Computed values

## Hf2ZrC2N in P-3m1, on the lattice of Hf2TaC2N
LAK results
calculated bandgap energy: 0.00 eV

## BaPbSn2O6 in P4/mmm, +1% uniaxial strain along [001]
PBE0 results
calculated bandgap energy: 3.39 eV

## Li2NbAsO6 in R3
GGA-PBE results
calculated bandgap energy: 2.82 eV

## BaPbRu2O6 in P4/mmm
GGA-PBE results
calculated bandgap energy: 0.00 eV

## InAlPSb in R3m, +2% biaxial strain in the (0001) plane, other dimensions held
r²SCAN results
calculated bandgap energy: 0.34 eV

## Mg5Zn3Se8 in R3m
GGA-PBEsol results
calculated bandgap energy: 0.18 eV

## cubic calcium zirconate in Pm-3m
optB88-vdW results
calculated bandgap energy: 3.36 eV

## Na3Cl2F in I4/mmm, on the lattice of Ag3Cl2F
HSE06@PBE results
calculated bandgap energy: 6.48 eV

## MoSSe in P-6m2
GW (G₀W₀@PBE) results
calculated bandgap energy: 1.12 eV
experiment: MoSSe (P3m1): optical gap = 1.78 eV (film, 1 layer, 0 K, photoluminescence of the neutral exciton)

## cubic perovskite calcium stannate in Pm-3m
LAK results
calculated bandgap energy: 2.85 eV
experiment: CaSnO3 (Pnma): optical gap = 4.44 eV (at an unstated temperature)

## zinc-blende CuCl in F-43m, -2% uniaxial strain along [001]
HSE06 results
calculated bandgap energy: 2.42 eV
experiment: unstrained CuCl (zincblende, F-43m): band gap = 3.4 eV

## Al2AsSb in R3m, +0.75% biaxial strain in the (0001) plane
PBEsol0 results
calculated bandgap energy: 1.76 eV

## ScTaCl8 in P2, +2% biaxial strain in the (001) plane, other dimensions held
HSE06 results
calculated bandgap energy: 3.17 eV

## In6AlP7 in I-4m2
LDA results
calculated bandgap energy: 0.86 eV

## CaZn2S2Te in Imm2
HSE06@PBE results
calculated bandgap energy: 1.35 eV

## SiO2 in P6222, +2% biaxial strain in the (0001) plane
HSE06@PBE results
calculated bandgap energy: 7.30 eV
experiment: unstrained SiO2 (amorphous, fused silica): band gap = 9.0 eV (298 K)

## Ba2ZrPbO6 in Fm-3m
HSE06@PBE results
calculated bandgap energy: 3.57 eV

## Zn2AsBr in R3m, +0.75% shear strain between [0001] and [1-100]
HSE06 results
calculated bandgap energy: 0.29 eV

## BAl3N4 in Pm
WC results
calculated bandgap energy: 4.13 eV

## SnTe, sheet
HSE06@PBE results
calculated bandgap energy: 0.76 eV

## Nd2O2Te (neodymium oxytelluride) in P-3m1
GGA-PBE results
calculated bandgap energy: 0.00 eV

## NaLiTaVO6 in R3, -1.2% biaxial strain in the (11-20) plane
LDA results
calculated bandgap energy: 2.15 eV

## Sb2TaOsO8 in I-4
revPBE results
calculated bandgap energy: 0.00 eV

## Co2AgCu2 in R-3m, +2.25% shear strain between [0001] and [1-100]
GGA-PBEsol results
calculated bandgap energy: 0.00 eV

## Sn3GeO8 in Pmmm, +1.5% shear strain between [001] and [010]
PBE0@PBE results
calculated bandgap energy: 2.85 eV

## GaAlN2 in P3m1, +4.5% shear strain between [11-20] and [1-100]
PBE0@PBE results
calculated bandgap energy: 4.89 eV

## HfZr3S8 in I-42m
optB86b-vdW results
calculated bandgap energy: 0.89 eV

## TaNbC2 in P-6m2, +1.5% shear strain between [11-20] and [1-100]
GGA-PBEsol results
calculated bandgap energy: 0.00 eV

## AuCd in P63/mmc
GGA-PBEsol results
calculated bandgap energy: 0.00 eV

## 2H-CuGaO2 in P63/mmc
GGA-PBE results
calculated bandgap energy: 0.76 eV
experiment: CuGaO2 (delafossite): optical gap = 3.6 eV (direct absorption edge)

## InGa2AlAs4 in P-4m2, -1.2% uniaxial strain along [100]
HSE06@PBE results
calculated bandgap energy: 1.14 eV

## Zn5HgSe6 in P3m1
LAK results
calculated bandgap energy: 1.32 eV